DFT results

Crystal & Space group & expt. & Theory & Atomic volume [Å3/atom] \\
\hline
Bi₃NbO₇ & #20 & - & DFT (PBEsol) & 14.7 \\
Hf₃Ta₃In₂ & #107 & - & hybrid DFT (HSE06) & 20.4 \\
SnAu & #221 & SnAu (P63/mmc): volume = 22.35 Å³/atom (diffraction) & PET-OMat-S (machine-learned potential) & 22.5 \\
RbSbV2O6 & I-42m & - & DFT (r2SCAN) & 11.4 \\